{"formula": "In2AlSb3", "sg": "I-4m2", "xc": "PBEsol", "lowest ω_opt(Γ) (< 0 if imaginary) [cm⁻¹]": 35.04}
{"formula": "In3Li5O4", "sg": "#12", "xc": "PBEsol", "DOS within ~0.4 eV of EF [states/eV per atom]": 0.170}
{"formula": "Li2NbS6V", "sg": "#146", "xc": "SevenNet-l3i5 (machine-learned potential)", "C11 [GPa]": 67.88, "C12 [GPa]": 35.24, "C13 [GPa]": 30.98, "C33 [GPa]": 68.59, "C44 [GPa]": -6.90}
{"formula": "ScVSn2", "sg": "Pmn21", "case": "spins alternating (001) planes", "xc": "r2SCAN", "net magnetization [μB/atom]": 0.00}
{"formula": "AlRh", "sg": "#12", "xc": "PBEsol", "DOS within ~0.2 eV of EF [states/eV per atom]": 0.509, "Fermi-surface average of vF [10⁵ m/s]": 5.056}
{"formula": "La4O9Y2", "sg": "#12", "xc": "RPBE", "theoretical minimum direct band gap [eV]": 4.085}
{"formula": "O10Ta3V", "sg": "#6", "case": "(001) in-plane biaxial strain of -0.8%", "xc": "PET-OMat-S+D3(BJ) (machine-learned potential)", "E_strained − E_unstrained [meV atom⁻¹]": 1.831, "average in-plane stress (tensile positive) [GPa]": -2.890}
{"formula": "Br6Cs2PbZn", "sg": "#123", "xc": "PBEsol", "cell volume per atom [A^3/atom]": 35.1}
{"formula": "Ag7InO4", "sg": "#166", "xc": "r2SCAN", "cell volume per atom [A^3/atom]": 18.2}
{"formula": "MgNi2P", "sg": "Pnma", "xc": "revPBE", "DOS within ~0.4 eV of EF [states/eV per atom]": 0.386}
{"formula": "ordered MoSe0.5Te1.5", "sg": "#156", "case": "(0001) in-plane biaxial strain of +1.5%, no out-of-plane cell relaxation", "xc": "PBE+D3(BJ)", "theoretical bandgap [eV]": 0.43}
{"formula": "Mg2Zn3O5", "sg": "R3m", "case": "at 3 GPa", "xc": "PBEsol", "dilatation ΔV/V [%]": -2.094}
{"formula": "BiHf2KO6", "sg": "#121", "xc": "PBE", "electron effective mass [m0]": 0.46}
{"formula": "AlBi2O6Sc", "sg": "#123", "case": "at p = 8 GPa", "xc": "PET-OMat-S (machine-learned potential)", "cell volume per atom [A^3/atom]": 11.7}
{"formula": "AgHf2O6Sb", "sg": "#146", "xc": "optB88-vdW", "remark": "doubtful: it relaxed to a cell whose proportions differ from the given one's by over 8%", "harmonic average of the effective mass of holes over crystal directions [m0]": 1.405}
{"formula": "CGe5Si3Ta3", "sg": "#156", "xc": "PET-OMat-S (machine-learned potential)", "remark": "without LO-TO splitting", "highest optical phonon frequency at Γ [cm⁻¹]": 526}
{"formula": "YSc4In2N7", "sg": "R3m", "case": "-3% biaxial strain in the (11-20) plane, other dimensions held", "xc": "PET-OMAD-S (machine-learned potential)", "E_strained − E_unstrained [meV atom⁻¹]": 33.06, "average in-plane stress (tensile positive) [GPa]": -15.68}
{"formula": "InGaPSb", "sg": "P3m1", "case": "-2.4% biaxial strain in the (0001) plane", "xc": "PBEsol", "remark": "without LO-TO splitting", "highest optical phonon frequency at Γ [cm⁻¹]": 336}
{"formula": "SeSnTe", "case": "two-dimensional crystal", "xc": "r2SCAN", "DOS within ~0.2 eV of EF [states/eV per atom]": 0.593}
{"formula": "CaMg2PBi", "sg": "P3m1", "case": "+3.6% biaxial strain in the (11-20) plane, other dimensions held", "xc": "MACE-MPA-0+D3(BJ) (machine-learned potential)", "remark": "without LO-TO splitting", "highest optical phonon frequency at Γ [cm⁻¹]": 273}
{"formula": "La2Mn9Ru5", "sg": "#121", "xc": "PBE", "cell parameter a [Å]": 6.207, "lattice constant c [Å]": 13.45}
{"formula": "PbSiSb2", "sg": "R3m", "xc": "SCAN", "DOS within ~0.2 eV of EF [states/eV per atom]": 0.261, "Fermi-surface average of vF [10⁵ m/s]": 5.281}
{"formula": "Nb5Si3", "sg": "#193", "case": "at p = 8 GPa", "xc": "PET-OMAD-S (machine-learned potential)", "cell volume per atom [A^3/atom]": 15.3, "measured": "Nb5Si3 (I4/mcm) at ambient pressure: volume = 16.03 Å³/atom (diffraction)"}
{"formula": "LaP12Ru4", "sg": "#204", "case": "+1% uniaxial strain parallel to [001]", "xc": "PBEsol", "DOS within ~0.4 eV of EF [states/eV per atom]": 0.209, "E_strained − E_unstrained [meV atom⁻¹]": 1.187, "σ_uniaxial (tensile > 0) [GPa]": 2.524}